1. ordered GaP₀.₆Sb₀.₄ (space group #119): HSE06 calculated smallest direct gap 1.236 eV
2. ZrSeTe (space group C2/m), +1.6% uniaxial strain along [100]: HSE06 (remark: doubtful) calculated smallest direct gap 0.429 eV
3. epsilon-InSe (space group P-6m2), +1% uniaxial strain along [11-20]: RS-DDH calculated smallest direct gap 1.131 eV; vs measured: unstrained InSe (P-6m2): band gap = 1.31 eV (4 K, near-band-edge photoluminescence peak)
4. SrAg₂PbCl₆ (space group #148): HSE06 calculated smallest direct gap 4.831 eV
5. Ba4SbTe2I (space group I4/mmm): DD-r2SCANH calculated smallest direct gap 1.692 eV
6. SrAg₂GeS₄ (space group #23): HSE06 calculated smallest direct gap 1.680 eV
7. Sb₂Te₃ (space group #164): vdW-DF3-opt1 calculated smallest direct gap 0.153 eV
8. half-Heusler LiZnP, at 6 GPa: TASK calculated smallest direct gap 3.480 eV
9. CrGe2 (space group P6222): HSE06 calculated smallest direct gap 1.295 eV
10. ordered NaBeAs₀.₂₅P₀.₇₅ (space group #44): PBEsol calculated smallest direct gap 1.208 eV
11. ordered Sc₀.₄Ga₀.₂Al₀.₄N (space group #119): HISS calculated smallest direct gap 4.358 eV
12. Sr₂ZnO₂Cl₂ (space group #12): HSE06 calculated smallest direct gap 5.635 eV
13. Cs₂SrCdCl₆ (space group #225): r2SCAN calculated smallest direct gap 4.914 eV
14. ordered YSc₀.₅In₀.₅N₂ (space group #65), +1.2% biaxial strain in the (001) plane: PBE0 calculated smallest direct gap 2.538 eV
15. ordered SnPtS₃Te₀.₅Se₀.₅ (space group #8): HSE06+D3(BJ) calculated smallest direct gap 1.466 eV
16. Ga₂AlN₃ (space group #156), at 10 GPa: PBEsol calculated smallest direct gap 2.616 eV; vs measured: Ga2AlN3 (alloy, P63mc): band gap = 4.09 eV (film, photoluminescence peak)